Computed values

SevenNet-0+D3(BJ) (machine-learned potential) gives BaMgPO4F in C2/c a volume of 13.5 Å³ per atom.

Experiment gives unstrained FeAl (Pm-3m) a volume of 12.32 Å³/atom (diffraction). PET-OMat-S (machine-learned potential) gives FeAl in Imma (+3% biaxial strain in the (001) plane) a volume of 13.0 Å³ per atom.

PBEsol predicts that orthorhombic Ga3AlBSb5 in Imm2 has a volume of 26.4 Å³ per atom.

PBEsol predicts that hexagonal magnesium zinc telluride (Mg2ZnTe3) in P63/mcm has a volume of 27.1 Å³ per atom.